First-principles data

## Pb4S2SeTe (I-4m2)
r²SCAN results
atomic volume: 29.6 Å³ per atom

## AsPO4 (Cmcm)
OFR2 results
calculated VBM–CBM gap: 3.76 eV

## rhombohedral Ga4AlPAs4 (R3m, No. 160), -2.25% biaxial strain in the (0001) plane
HSE results
remark: without LO-TO splitting
maximum zone-center phonon frequency (no LO-TO splitting): 447 cm⁻¹

## Pb2SSe (I41/amd), at 1 GPa
DSH results
calculated min. direct gap: 0.488 eV
experimental value: PbS0.5Se0.5 (alloy, Fm-3m) at ambient pressure: band gap = 0.33 eV (300 K)

## trigonal Au2TiF6 (P-31m, No. 162)
GGA-PBEsol results
remark: doubtful
mean electronic dielectric constant ε∞: 5.589
n_avg (long-wavelength limit, mean over directions): 2.364

## tetragonal ScZr3Ga2 (P-4m2, No. 115)
GGA-PBEsol results
lowest ω_opt(Γ) (< 0 if imaginary): 74.64 cm⁻¹
phonon-limited basal-plane resistivity at 300 K: 53.36 micro-ohm cm
c-axis electron-phonon resistivity at 300 K: 85.20 micro-ohm cm
λe-ph: 0.568
mean free path of electrons at 300 K: 3.085 nm

## trigonal ZrVBr6 (P-31m, No. 162)
rVV10 results
arithmetic mean of the Voigt and Reuss shear moduli: 8.35 GPa
modulus of elasticity (Hill average): 21.48 GPa
elastic stiffness constant C11: 27.28 GPa
elastic stiffness constant C12: 7.89 GPa
elastic stiffness constant C13: 6.31 GPa
elastic stiffness constant C33: 64.71 GPa

## trigonal SrPbCu2Sb2 (P-3m1, No. 164)
HSE results
lowest ω_opt(Γ) (< 0 if imaginary): 41.42 cm⁻¹

## full-Heusler MnRu2Sb
RPA@PBEsol results
remark: doubtful: it includes the strain energy of another functional's geometry
formation energy from the elements: -0.22 eV per atom

## TiZrC (P3m1)
r²SCAN results
basal-plane ρλ: 13.76 10⁻¹⁶ Ω m²
ρλ along the c-axis: 33.14 10⁻¹⁶ Ω m²

## trigonal WSn3S3Se5 (P3m1, No. 156)
rVV10 results
elastic stiffness constant C33: 37.54 GPa
elastic stiffness constant C44: 9.73 GPa
Voigt-Reuss-Hill Poisson ratio ν_VRH: 0.275

## rhombohedral BaSiF6 (R-3m, No. 166), +1% uniaxial strain along [0001]
HSE06+BSE results
lowest direct exciton binding energy: 1.633 eV
refractive index at 589 nm including excitonic effects: 1.515

## In2Ga2SSe3 (Pm)
r²SCAN+D4 results
direction-averaged hole mass mh (harmonic mean): 0.325 m_0

## orthorhombic Ca2Mg2SnGe (Imma, No. 74)
r²SCAN+SOC results
mixing energy relative to CaMgSn and CaMgGe in the P4/nmm structure: 14.52 meV atom⁻¹

## hexagonal YGaAlN3 (P63mc, No. 186), on the lattice of ScGaAlN3
r²SCANh results
calculated min. direct gap: 3.800 eV

## Zr2VGaN (Cmc21)
r²SCAN results
atomic volume: 15.3 Å³ per atom

## rhombohedral Ta2AlC (R-3m, No. 166)
PET-MAD-S 1.6 (machine-learned potential) results
bulk modulus: 158 GPa
experimental value: Ta2AlC (P63/mmc): bulk modulus = 251 GPa (by compression in a diamond-anvil cell)

## tetragonal Rb2MnCl5Br (I4mm, No. 107)
GGA-PBEsol results
atomic volume: 26.9 Å³ per atom

## monoclinic HfZrNiS4 (Cm, No. 8)
r²SCAN results
remark: doubtful: the gap is so narrow that the bands may be inverted
direction-averaged hole mass mh (harmonic mean): 0.438 m_0

## Sc2NiAl8 (P4/mmm)
HSE results
N(E) within ~0.4 eV of EF: 0.253 states/eV per atom
arithmetic mean of the Voigt and Reuss shear moduli: 77.01 GPa
modulus of elasticity (Hill average): 183.5 GPa
elastic stiffness constant C11: 212.5 GPa
elastic stiffness constant C12: 35.16 GPa
elastic stiffness constant C13: 45.83 GPa

## monoclinic ordered Hg0.25Zn0.75S (Cm, No. 8), at 1.5 GPa
PBEsol+D3(BJ) results
calculated min. direct gap: 1.267 eV

## hexagonal KLaO2 (P63/mmc, No. 194)
optPBE-vdW results
lowest ω_opt(Γ) (< 0 if imaginary): 36.59 cm⁻¹

## tetragonal BeCdGe2As4 (I-4, No. 82)
PET-OMat-S (machine-learned potential) results
remark: without LO-TO splitting
maximum zone-center phonon frequency (no LO-TO splitting): 465 cm⁻¹

## rhombohedral MnCo4Ga3 (R-3m, No. 166), -3.6% biaxial strain in the (0001) plane
HSE results
remark: doubtful: the run may have ended in a false, metastable or unconverged electronic or spin state
atomic volume: 12.7 Å³ per atom